Formula; Space group; Case; experiment; Functional; Remark; Result
hexagonal In3Cu2Ti3; P-62m, No. 189; (0001)-plane biaxial strain: +1.6%; -; HSE06; doubtful; V/N 17.6 Å^3/atom
tetragonal Zn4Ni8Ti2ScZr; I4/mmm, No. 139; -; -; PBEsol; -; formation enthalpy -0.42 eV atom⁻¹
rhombohedral SnCr2NiO6; R3, No. 146; -; -; BEEF-vdW; -; maximum site-projected spin moment 2.837 Bohr magnetons
tetragonal NiTi2Si2; P4/mbm, No. 127; -; -; PBEsol; without LO-TO splitting; ω_max(Γ) 479 cm-1
orthorhombic Hg5Mg5SrBa; Pmmm, No. 47; lattice fixed to that of BaSrMg5Ag5; -; AM05; -; average DOS within approximately ±0.4 eV of the Fermi level 0.468 states/eV per atom
triclinic Ni2UP2O10; P-1, No. 2; -; -; PBEsol+SOC; doubtful; hole eff. mass (directional harmonic avg.) 6.097 m0
tetragonal Ag2Au5Mn; I4/mmm, No. 139; -; -; vdW-DF-C09; -; magnetic moment per atom 0.54 μB/atom
AgYS2O8; C2/m; -; -; PBEsol; -; electron effective mass m* 0.70 m0
rhombohedral RhYH6; R-3m, No. 166; -1% strain applied along the [0001] axis; -; SevenNet-0 (machine-learned potential); -; "strain energy per atom 0.278 meV/atom; axial stress under uniaxial loading (tensile positive) -1.026 GPa"
Cs2KVBr6; Fm-3m; on the lattice of Cs2KVCl6; -; r2SCAN; -; "nearest-neighbor distance averaged over all atoms 2.780 Å; mean first-shell distance ⟨R⟩ for the Br site 2.477 Å"
rhombohedral GaAlAg2O4; R-3m, No. 166; -; -; HSE06; -; formation enthalpy -1.65 eV atom⁻¹
monoclinic cesium bismuth telluride (CsBi4Te6); C2/m, No. 12; (100)-plane biaxial strain: +2%; unstrained CsBi4Te6 (C2/m): volume 36.49 Å³/atom (293 K, diffraction); r2SCAN; -; V/N 39.4 Å^3/atom